Simulation summary

compound	space group	case	experimental value	functional	remark	calculated bandgap [eV]
half-Heusler TaPtGa	-	-	-	DD-r²SCANH	-	1.48
B₄PAsSb₂	Pmm2, No. 25	under 2 GPa	-	B3PW91	-	1.38
Ta₂ZnAl	Amm2, No. 38	biaxially strained by +3% in the (001) plane	-	HSEsol	-	0.00
CdHe₂TiF₆	Fm-3m, No. 225	-	-	HSE06	-	7.14
SrAuPtSi₂	I-4m2, No. 119	-	-	WC	-	0.00
ScBr₂I	Cmcm, No. 63	-	-	PBE0-1/3	-	3.82
vacancy-ordered double perovskite Cs₂ZrBr₆	Fm-3m, No. 225	-	Cs2ZrBr6 (Fm-3m): optical gap = 3.76 eV (nanostructure, UV-visible absorption onset)	evGW0@r²SCAN	-	5.53
RbAlSi	P-6m2, No. 187	-	-	GAM	-	0.55
ZnAl2SnO6	P-3m1	+2.4% biaxial strain in the (0001) plane, other dimensions held	-	r²SCAN+D3(BJ)	-	0.00
ordered Cs₀.₅Rb₀.₅ZnBi	P-3m1, No. 164	-	-	HSE06	-	0.00
HfSnO4	Cmmm	-4.5% biaxial strain in the (001) plane, other dimensions held	-	PBEsol	-	2.96
ScPt₂Ag	P4/mmm, No. 123	-	-	PBEsol+SOC	-	0.00
BaSrLaNbO₆	Cm, No. 8	-	-	HISS	-	5.56
Sr₂CuGe	Amm2, No. 38	-	-	OFR2	-	0.00
VMoS4	Pm	-	-	LAK	-	0.00
InB₃N₃P	R3m, No. 160	-	-	GW (G0W0 from HSE06)	-	1.42
Ta₄Ti₃	P6/mmm, No. 191	lattice fixed to that of Ta₄V₃	-	r2SCAN	-	0.00
AsSeI	P2₁/m, No. 11	-	-	rVV10	-	0.98
C40 CrSi2	P6222	-0.5% biaxial strain in the (0001) plane	unstrained CrSi2 (P6222): band gap = 0.3 eV (approximate)	revM11	-	6.13
monoclinic AlNbO4	C2/m	+1.5% uniaxial strain along [010]	-	PBE0+SOC	-	5.84
PtTe₅	Cmmm, No. 65	-	-	LDA (VWN)	-	0.00
YZrIr₂Al	I-4m2, No. 119	[001] axis strained uniaxially by -1.2%	-	r²SCAN+SOC	-	0.00
SnPbSi₄C₂Ge₄	Cm, No. 8	-	-	PBEsol	doubtful: it relaxed to a cell whose proportions differ from the given one's by over 8%	0.00
Zr₂P₂O	C2/m, No. 12	-	-	AM05	-	0.00
VAu	P2₁/m, No. 11	-	-	HSE06	-	0.00
wurtzite ZnTe	P63mc	-	ZnTe (P63mc): band gap = 2.3 eV (nanostructure, micro-photoluminescence of single nanowires at room temperature)	HISS+SOC	-	2.32
YHfN₂	R-3m, No. 166	-	-	SCAN+rVV10	-	0.00
KGdTe₂	R-3m, No. 166	+1.6% [0001] uniaxial strain, lateral dimensions fixed	-	HSE06	-	1.74
ordered In₂As₀.₅P₀.₅Bi	I-4, No. 82	-	-	r²SCAN+rVV10	-	0.00
CuSnS₃	R-3, No. 148	-2.25% [0001] uniaxial strain, lateral dimensions fixed	-	rVV10	-	0.00
Au2CrO2	P-3m1	on the lattice of Ag2CrO2	-	r²SCAN+rVV10	-	0.00
La₂Al₃Sn	Pmm2, No. 25	-	-	HSE06	-	0.00